DFT results

Crystal; Symmetry; Case; Functional; Remark; Result; expt.
K2TiF6(10-10); P-3m1; 4.9 Å film; r2SCAN+D3(BJ)-ATM; doubtful: it includes the strain energy of another functional's geometry; surface energy γ 0.34 J m⁻²; -
ScIn2Cu3O6(010); C2/m; 4.9 Å film; PW91; doubtful: it includes the strain energy of another functional's geometry; surface energy γ 0.99 J m⁻²; -
wurtzite ZnS; P63mc; (10-10) surface, 9.8 Å film; PBE+D3(BJ); -; calculated Eg^dir 2.350 eV; bulk ZnS (2H, P63mc): band gap 3.91 eV (2 K, gap at Gamma)
TaWC(11-20); P3m1; 4.6 Å film; r2SCAN; -; surface energy γ 3.56 J m⁻²; -
SrGaAl; -; (11-20) slab, about 11 Å thick, with Cd for the outermost Al; PBEsol; -; calculated Eg 0.00 eV; -
ScAgP2S6; P-31c; two-dimensional crystal, 1 layer; HSE06; -; calculated Eg 3.09 eV; -
Hf2Ni3Si4(110); Cmce; 7.2 Å film; PET-OMat-S (machine-learned potential); -; surface energy γ 1.84 J m⁻²; -
LuCoMnSi2; I-4m2; neutral Lu-on-Co antisite, 25-atom cell, from the pure elements; MACE-MPA-0 (machine-learned potential); -; formation enthalpy 2.98 eV; -
Cs6Cl5Br; Cmmm; neutral Cl vacancy (site 2 of 3), 24-atom cell; PBEsol; -; "mean radial shift ⟨Δr⟩ of the defect's first neighbours (negative if inward) 0.026 Å; maximum host-atom displacement 0.031 Å"; -
SnPbS2(110); P4/mmm; 5.8 Å film; r2SCAN; -; ionization potential 4.38 eV; -
Nb2Mo3; -; (100) slab, about 13 Å thick ({211} on the underlying cubic axes); PBE; -; "cell parameter a 2.796 Å; lattice constant b 4.532 Å; mean NN distance 2.652 Å; thickness d from the bottommost to the topmost atom 11.38 Å"; -
ordered Sn0.5Ge0.5Se0.5Te0.5; R3m; -; PBEsol; -; atomic volume 26.2 Å³ per atom; -
Rb2NiF6; Fm-3m; -; LDA; -; ΔEf -2.41 eV per atom; -
Hf3Ge2; P4/mbm; Ti substituting for Hf (4-fold site), 1 in 18; PBEsol; -; N(E) within ~0.4 eV of EF 0.649 states/eV per atom; -
NaHgH3; Pm-3m; -; WC; -; atomic volume 12.1 Å³ per atom; -
rock-salt HfC; -; -; r2SCAN; doubtful: it includes the strain energy of another functional's geometry; ΔEf -1.18 eV per atom; formation enthalpy -208 kJ/mol (fcc metal sublattice, 298 K)
Sr2TiFeO6; P4/mmm; Pt substitutional on Ti, 1 in 4; PBEsol; -; "N(E) within ~0.4 eV of EF 0.165 states/eV per atom; spin polarisation in the vicinity of the Fermi level -33.78 %; highest spin moment of any atom 2.821 μB"; -
ordered WS1.75Te0.25; P3m1; -; LDA; -; "calculated widest gap in the density of states around EF 0.237 eV; calculated energy gap between occupied and unoccupied states 0.237 eV"; -
ordered Sn0.5Ge0.5(11-20); P3m1; 4.3 Å film, hydrogen-capped; r2SCAN; -; calculated Eg^dir 2.083 eV; -
P2Te3(010); Pnma; 5.8 Å film; LDA; -; ionization potential 4.97 eV; -
GeSiN2O(010); Cm; 4.5 Å film; RPBE; -; ionization potential 6.06 eV; -
Ga2AlN2P; Cm; -; PBE; -; ΔEf -0.45 eV per atom; -
ilmenite KSbO3(10-11); -; 13.6 Å film; r2SCAN; -; "mean NN distance 2.092 Å; geometric slab thickness excluding atomic radii 14.38 Å; minimum interatomic distance 1.859 Å"; -
beta-GaSe; -; two-dimensional crystal, 1 layer; PET-OMAD-S+D3(BJ) (machine-learned potential); -; cleavage energy 0.48 J m⁻²; -
GeSb2Se4; R3m; two-dimensional crystal, 1 layer; rev-vdW-DF2; doubtful; conduction band minimum below the vacuum level 4.97 eV; -
TiZn; -; (110) slab, about 9 Å thick, with Pd for the outermost Zn; PBEsol; -; N(E) within ~0.2 eV of EF 0.887 states/eV per atom; -
ScSnGeSbSe5; P3m1; -; rVV10; -; "directionally averaged hole effective mass (harmonic mean) 0.466 mₑ; arithmetic mean of the Voigt and Reuss shear moduli 24.55 GPa; modulus of elasticity (Hill average) 62.26 GPa; elastic constant C11 85.77 GPa; elastic constant C12 28.09 GPa; elastic constant C13 27.82 GPa"; -
Mn2Fe3; C2/m; -; PBEsol; doubtful: it includes the strain energy of another functional's geometry; ΔEf 0.05 eV per atom; -
dhcp Al; P6_3/mmc; neutral H at an interstitial site, 48-atom cell; PBEsol; -; N(E) within ~0.4 eV of EF 0.377 states/eV per atom; -
CdCl2; R-3m; two-dimensional crystal, 2 layers; PBE+D3(BJ); -; ionization potential 7.98 eV; -
YAuGe; P6_3mc; -; PBE; -; "cell parameter a 4.475 Å; unit cell dimension c 7.342 Å; ρ 9.351 g/cm³; mean NN distance 2.767 Å; minimum interatomic distance 2.653 Å"; a = 4.41, c = 7.309 Å (diffraction)
α-RbAlF4(100); P4/mbm; 5.2 Å film; r2SCAN; -; ionization potential 7.88 eV; -